First-principles data

We ran MACE-MPA-0+D3(BJ) (machine-learned potential) on InGaS2 (R3m) (+1% biaxial strain in the (0001) plane) and found that its lowest optical phonon frequency at Γ (imaginary shown as negative) is 65.77 1/cm. When orthorhombic tridymite (SiO2) (C2221) is calculated with revPBE, the average volume per atom is 16.2 Å³/atom. Experimentally, it has a volume of 15.08 Å³/atom (diffraction). We ran DFT (PBEsol) on Hf4N3 (I4/mmm) (-1.5% uniaxial strain along [001]) and found that its mean ε_trans is 0.350 %. When Fe5W3 (Im-3m) (on the lattice of Mo5W3) is calculated with DFT (PBE), the avg. NN distance r_NN is 2.743 angstrom and the average nearest-neighbor distance at the 8-coordinate Fe site is 2.743 angstrom. When HfZr3O8 (C2/c) is calculated with MACE-MPA-0 (machine-learned potential), the average volume per atom is 11.7 Å³/atom. We ran PBE+D3(BJ) on Al2TeSe (R3m) (+0.75% shear strain between [11-20] and [0001]) and found that its avg. NN distance r_NN is 2.548 angstrom, its d_min(Se–first shell) is 2.505 angstrom and its d_max from Se to its first coordination shell is 2.505 angstrom. When NdGa3 (Pm-3m) is calculated with r²SCAN+rVV10, the total magnetic moment per atom is 0.00 μB/atom. When HfZr2S5Se (P3m1) (+4.5% shear strain between [1-100] and [11-20]) is calculated with PBE+D3(BJ), the strain energy per atom is 7.707 meV/atom and the shear stress σ_s is 2.473 GPa. We ran DFT (PBEsol) on TaPb2CGe2 (P3m1) and found that its mass density is 9.322 g/cm³, its avg. NN distance r_NN is 2.387 angstrom, its lattice parameter a is 3.552 angstrom, its lattice parameter c is 12.27 angstrom and its d_avg (Pb site to first-shell neighbours) is 2.251 angstrom. We ran DFT (PBE) on Hg2ZnCd3SSe5 (P3m1) and found that its average volume per atom is 28.4 Å³/atom. We ran DFT (PBE) on PdCo2 (P-3m1) and found that its total magnetic moment per atom is 1.27 μB/atom. When VSn3S7Se (P3m1) (+1% biaxial strain in the (0001) plane) is calculated with DFT (r2SCAN), the total magnetic moment per atom is 0.08 μB/atom. We ran DFT (PBEsol) on Pd8Pb3Si (P-6m2) (on the lattice of Pd8Ge3Si) and found that its density of states within about 0.4 eV of the Fermi energy is 0.360 states/eV per atom. When nickeline (NiAs) (P63/mmc) (+2% biaxial strain in the (10-10) plane) is calculated with PET-OMat-S (machine-learned potential), the strain energy per atom is 5.682 meV/atom and the avg. in-plane stress (+ = tension) is 3.112 GPa. We ran PET-MAD-S 1.6 (machine-learned potential) on bcc Nb and found that its average volume per atom is 18.2 Å³/atom. In the lab, Nb (Im-3m) shows a volume of 17.98 Å³/atom (diffraction). We ran DFT (PBEsol) on Li2FeP2S6 (P312) (+1.5% biaxial strain in the (0001) plane, other dimensions held) and found that its largest local spin magnetic moment μ_spin is 3.237 Bohr magnetons, its strain energy per atom is 3.252 meV/atom and its avg. in-plane stress (+ = tension) is 2.011 GPa.